## AlSiCN in P3m1, trigonal, biaxially strained by +2.4% in the (0001) plane
CHGNet 0.3.0+D3(BJ) (machine-learned potential) results
cell volume per atom: 10.6 Å³ per atom

## CoW3 in Pm-3n, cubic
PBEsol results
cell volume per atom: 14.4 Å³ per atom

## ordered Hg0.25Zn0.75Te0.75S0.25 in Cm, monoclinic
WC results
cell volume per atom: 26.9 Å³ per atom

## GaNiP in F-43m, cubic
SOGGA11 results
cell volume per atom: 15.0 Å³ per atom

## Mg2K3F7 in I4/mmm, tetragonal
r2SCAN+D3(BJ)-ATM results
cell volume per atom: 13.7 Å³ per atom

## GaLi3 in Fm-3m, cubic, at p = 3 GPa
PET-OMAD-S (machine-learned potential) results
cell volume per atom: 14.1 Å³ per atom

## MnBaSO in P21/m, monoclinic
r2SCAN results
cell volume per atom: 20.2 Å³ per atom

## YZnMgSi2 in Pmmm, orthorhombic
HSE06 results
cell volume per atom: 18.7 Å³ per atom

## A15 V3Ge in Pm-3n, cubic, -2.4% [110] uniaxial strain
HSE06 results
cell volume per atom: 13.1 Å³ per atom
measured: unstrained V3Ge (Pm-3n): volume 13.48 Å³/atom (diffraction)

## W2InCsO8 in P-3m1, trigonal
PBEsol results
cell volume per atom: 20.3 Å³ per atom

## Ba2Sb in I4/mmm, -1.5% uniaxial strain along [110]
r2SCAN results
cell volume per atom: 43.2 Å³ per atom

## Al2GaBAs4 in P3m1, trigonal
r2SCAN-L results
cell volume per atom: 20.7 Å³ per atom